We ran GW (G0W0@PBE) on HfZrGe2O8 [I-4, no. 82] and found that its computed energy band gap is 5.8 eV.

When LiSb3O8 [P2_1/c, no. 14] (P = 9 GPa) is calculated with r2SCANh, the computed energy band gap is 3.0 eV.

In the lab, BaF2 (Fm-3m) shows a band gap of 10.6 eV (probably a direct gap, at 298 K, by two-photon absorption). When orthorhombic BaF2 [Pnma] is calculated with optB88-vdW, the computed energy band gap is 7.1 eV.

In the lab, BP (F-43m) shows a band gap of 2.0 eV (300 K). When zinc-blende BP [F-43m] is calculated with GLLB-SC, the computed energy band gap is 1.8 eV.

We ran LDA on ordered In0.5Ga0.5S [P-6m2, no. 187] and found that its computed energy band gap is 1.0 eV.

When Na3Cl2Br [I4/mmm, no. 139] (+3% (110) biaxial strain) is calculated with r2SCAN+D3(BJ), the computed energy band gap is 5.3 eV.

In the lab, unstrained CdS (hexagonal (wurtzite), P63mc) shows a band gap of 2.44 eV (powder, UV-Vis diffuse reflectance). We ran LDA on wurtzite cadmium sulphide ((10-10) in-plane biaxial strain of +2%, no out-of-plane cell relaxation) and found that its computed energy band gap is 0.9 eV.

When ordered Ba0.75Ca0.25H2 [Pm-3m, no. 221] is calculated with HSE06@PBE, the computed energy band gap is 1.4 eV.

Experiment gives TaN (ε, hexagonal, P-62m) at ambient pressure a band gap of 0 eV (a metal, no gap). When theta-tantalum nitride (P = 3 GPa) is calculated with LDA, the computed energy band gap is 0.0 eV.

When YTaO4 (P2/c) is measured, the optical gap is 5.1 eV (at an unstated temperature, from absorption and luminescence, on a powder). When M'-YTaO4 [P2/c] (+1.6% biaxial strain in the (001) plane) is calculated with HSE06@PBE, the computed energy band gap is 6.0 eV.

When Ga2AlSb3 [Imm2, no. 44] (P = 4.5 GPa) is calculated with PBE, the computed energy band gap is 0.7 eV.

We ran PBEsol on Pt5SbPb [P4/mmm, no. 123] and found that its computed energy band gap is 0.0 eV.

When In6SbBi [P-6m2, no. 187] is calculated with PBEsol, the computed energy band gap is 0.0 eV.

When Sb2Se2Te [R3m, no. 160] (-1% (0001) biaxial strain) is calculated with HSE06@PBE (remark: doubtful: the step to a band edge, which was taken from another method's bands, may not hold here), the computed energy band gap is 0.3 eV.

When Sc4InAlN6 [C2/m, no. 12] (+1% uniaxial strain parallel to [001]) is calculated with PBE0, the computed energy band gap is 2.7 eV.

When ordered HgS0.5Se0.5 [Amm2, no. 38] is calculated with r2SCAN+SOC, the computed energy band gap is 0.0 eV.